formula & space group & case & observed & theory & remark & result \\
\hline
tausonite (SrTiO$_3$) & - & +2% biaxial strain in the (001) plane, other dimensions held & - & DFT-PBE & - & energy relative to the unstrained cell 12.20 meV/atom; mean in-plane stress, positive in tension 7.424 GPa \\
Li2ScInO4 & I-4m2 & - & - & DFT-PBEsol & without LO-TO splitting & top optical phonon 575 cm-1 \\
In2GaSb3 & Imm2 & +1.6% uniaxial strain along [010] & - & PBE+D4 & - & theoretical band gap 0.00 eV \\
2H-SiC & P6$_3$mc & -2.25% uniaxial strain along [11-20], other dimensions held & unstrained SiC (phase not stated, 6-layer polytype): static permittivity 9.7 (given for both 3C and 6H polytypes) & DFT-PBEsol & - & static permittivity 10.5 \\
GaAlSbBi & Pmm2 & - & - & DFT-PBE & - & volume 31.8 Å³/atom \\
HfPd$_2$NiSi$_4$ & Pm & - & - & PET-OMat-S (machine-learned potential) & - & volume 15.1 Å³/atom \\
BaK2S2 & P-3m1 & -0.5% uniaxial strain along [11-20] & - & WC & - & mean electron mass 0.32 m_e \\
Y2Zr2O7 & Fd-3m & -0.8% biaxial strain in the (001) plane & - & DFT-PBEsol & - & volume 12.8 Å³/atom \\
EuIr$_3$Ga$_2$ & P6/mmm & - & - & PBE+U & - & lattice constant a 5.611 Å; lattice constant c 3.965 Å \\
Ba$_3$Zr$_2$SnO$_9$ & P4/mmm & - & - & DFT-PBE & doubtful & hole mass (harmonic mean over directions) 1.226 m_e \\
Cs$_2$TiCl$_6$ & Fm$\bar{3}$m & on the lattice of Cs2ZrCl6 & - & DFT-PBEsol & - & mean distance to the nearest neighbour 2.644 Å; mean distance from the Ti site to its 6 nearest neighbours 2.345 Å \\
GeSb$_2$Se$_2$Te$_2$ & - & 2D form & - & DFT-PBE & - & theoretical smallest direct gap 0.487 eV \\
RhIrO$_4$ & Cmmm & +1.6% uniaxial strain along [001] & - & DFT (LDA) & - & density of states within about 0.2 eV of the Fermi level 0.510 states/eV per atom \\
Mg2SSe & P4/mmm & - & - & DFT (r2SCAN) & - & lowest optical phonon at the zone centre (negative if imaginary) 106.3 cm⁻¹ \\
TaMoS$_4$ & P$\bar{6}$m2 & +2% biaxial strain in the (0001) plane & - & PBE+D3(BJ) & - & volume 18.7 Å³/atom \\
wurtzite MgO & P63mc & - & - & PBE+D3(BJ) & - & lowest optical phonon at the zone centre (negative if imaginary) 189.8 cm⁻¹ \\
Si$_2$As$_2$O & Cmc2$_1$ & -2.25% biaxial strain in the (100) plane & - & PET-OMat-S (machine-learned potential) & - & energy relative to the unstrained cell 3.124 meV/atom; mean in-plane stress, positive in tension -1.214 GPa \\
Hf$_2$ZrVSi$_4$ & Pmm2 & - & - & DFT-PBEsol & - & density 7.767 g/cm³; mean distance to the nearest neighbour 2.596 Å; lattice constant a 3.678 Å; lattice constant b 7.449 Å; lattice constant c 4.772 Å; mean distance from the V site to its 12 nearest neighbours 2.862 Å \\
W$_2$GeSiO$_8$ & Pmmm & +4.5% shear strain between [001] and [100] & - & rev-vdW-DF2 & - & density of states within about 0.4 eV of the Fermi level 0.319 states/eV per atom; energy relative to the unstrained cell 8.613 meV/atom; shear stress 6.026 GPa \\
Pt$_3$Ni$_5$Si$_4$ & P3m1 & +2.25% biaxial strain in the (10-10) plane & - & rSCAN & - & density of states within about 0.4 eV of the Fermi level 0.386 states/eV per atom \\
TiMoCo2Si2 & Pmc21 & - & - & DFT (r2SCAN) & doubtful: it includes the strain energy of another functional's geometry & energy of formation -0.64 eV/atom \\
CdSn$_3$O$_4$ & Cm & - & - & HSE06@PBE & - & theoretical smallest direct gap 1.634 eV \\
Li2LuCl5 & I4/m & -0.75% uniaxial strain along [110] & - & WC & doubtful & mean electron mass 1.12 m_e \\
Cd & Fm$\bar{3}$m & - & Cd (P63/mmc): volume 21.59 Å³/atom (diffraction) & DFT-PBEsol & - & volume 21.0 Å³/atom \\